[HSE06+D3(BJ)] ScTaO4 (Pnc2), -1.6% [001] uniaxial strain: computed band gap E_g = 5.23 eV
[DFT (PBE)] Be9V6Mn6Cu8 (Fm-3m): largest atomic spin magnetic moment = 2.770 Bohr magnetons
[PBE+D3(BJ)] NiPS3 (C2/m): minimum first-shell coordination distance d_min of P = 2.038 Å, maximum first-shell bond length around phosphorus = 2.176 Å
[r2SCAN meta-GGA] VCr2O3F3 (Pmn2_1): largest atomic spin magnetic moment = 2.960 Bohr magnetons
[DFT (PBEsol)] alpha-GeTe: lattice parameter along the a axis = 4.163 Å, c lattice constant = 10.48 Å, ρ_calc = 6.339 g/cm3, mean NN distance = 2.829 Å, minimum first-shell coordination distance d_min of Ge = 2.829 Å, maximum first-shell bond length around germanium = 3.129 Å [expt.: a = 4.156, c = 10.663 Å (rhombohedral, hexagonal axes), density 6.2 g/cm³ (rhombohedral, low-temperature, experimental density)]
[DFT (PBE)] SnAsGe2 (Pmm2) (remark: doubtful: it includes the strain energy of another functional's geometry): formation energy from the elements = 0.22 eV atom⁻¹
[r2SCAN meta-GGA] Al (Fm-3m): stiffness matrix element C44 = 49.25 GPa, isotropic Poisson ratio (VRH) = 0.292, polycrystalline longitudinal elastic wave velocity v_l = 7.366 km s⁻¹, polycrystalline transverse sound velocity = 3.990 km s⁻¹, Debye temperature from elastic constants = 526.7 K [expt.: C44 28 GPa (fcc, single crystal, 300 K, literature measurements), Poisson's ratio 0.34 (bulk), longitudinal speed of sound 6420 m/s (298 K, rolled), transverse speed of sound 3.04 km/s (298 K), Debye temperature 426 K (calorimetric, limit T to 0 K)]
[HSE06@PBE] WMo3S8 (Cm), +1% [010] uniaxial strain: computed E_g (direct) = 1.879 eV
[DFT (PBEsol)] LiAgTaNbO6 (R3), +2% uniaxial strain along [1-100]: c lattice constant = 13.80 Å, ρ_calc = 6.998 g/cm3, mean NN distance = 1.975 Å, minimum first-shell coordination distance d_min of Li = 2.163 Å, maximum first-shell bond length around lithium = 2.294 Å, average Poisson strain = -0.549 %
[SCAN] LuPt4P2 (P42/mnm) (remark: doubtful: it includes the strain energy of another functional's geometry): formation energy from the elements = -0.87 eV atom⁻¹
[DFT (PBE)] Ga4PAs3 (I-42m): formation energy from the elements = -0.36 eV atom⁻¹
[r2SCAN meta-GGA] Cu9In2Sn (P-3m1): computed band gap E_g = 0.00 eV
[MACE-MPA-0 (machine-learned potential)] PbSi4C4Sn (Imm2): formation energy from the elements = 0.18 eV atom⁻¹
[optB88-vdW] high quartz (SiO2), +2.4% biaxial strain parallel to (10-10): atomic volume = 14.3 Å³ per atom [expt.: unstrained SiO2 (P6222): volume 13.23 Å³/atom (diffraction)]
[r2SCAN meta-GGA] AuCu3-type YIn3 (Pm-3m): atomic volume = 24.6 Å³ per atom [expt.: volume 24.33 Å³/atom (diffraction)]
[DFT (PBEsol)] BaLaBiCl8 (C2), +2% [010] uniaxial strain: maximum first-shell bond length around lanthanum = 2.917 Å, average Poisson strain = -0.555 %